First-principles data

the AlZrTaO6 (100) surface (space group No. 102) (9.3 Å thick film) was studied in r2SCAN+D3(BJ)-ATM, where its surface energy equals 1.50 J/m2. Within DFT (PBEsol), Sr2OPo (space group P4/nmm) is found to have an elastic Debye temperature of 205.4 K. the InGa4PSb4 (11-20) surface (space group No. 160) (8.6 Å thick film) was studied in HSE06 hybrid DFT, where its theoretical band gap equals 1.24 eV. In experiments on WMoS2Se2 (alloy, P63/mmc), the optical gap is 1.74 eV (nanostructure, UV-Vis absorbance). Within mBEEF, a substitutional vanadium impurity at the tungsten site in WMoS2Se2 (space group No. 31) (1/4 substitution) is found to have a theoretical widest gap near the Fermi level of 0.736 eV and a theoretical gap between filled and empty levels of 0.000 eV. Within r2SCAN meta-GGA, the Ti6PtTe2 (10-10) surface (space group No. 189) (18.7 Å thick film) is found to have a work function of 3.77 eV. the stannite-type Cu2HgGeTe4 (100) surface (9.2 Å thick film) was studied in r2SCAN meta-GGA, where its surface energy equals 0.49 J/m2. Within DFT (PBEsol), Co11Pb5 (space group No. 221) is found to have a volume of 14.2 Å³/atom. The (100) surface of FrTl2Cl3 (space group I4/mmm) (9.4 Å film) was studied in r2SCAN+SOC (remark: doubtful: it includes the strain energy of another functional's geometry), where its surface energy equals 0.13 J/m2. Within PET-MAD-S 1.6+D3(BJ) (machine-learned potential), Li2ZnSiSe2Te2 (space group No. 5) is found to have a bulk modulus of 37 GPa. ZrIrSn (space group No. 190) was studied in r2SCAN+rVV10, where its density of states within about 0.4 eV of the Fermi level equals 0.328 states/eV per atom. Within HSEsol, the K2CdSbH (100) surface (space group No. 11) (21.2 Å thick film) is found to have a theoretical smallest direct gap of 1.343 eV. Within HISS, a substitutional tin impurity at the aluminum site in Co3Al2Si (space group No. 123) (1/8 substitution) is found to have a density of states within about 0.4 eV of the Fermi level of 0.232 states/eV per atom, a spin polarisation near the Fermi level of -2.97 %, a net spin moment of the cell of 9.051 μB and a largest spin moment on one atom of 1.125 μB.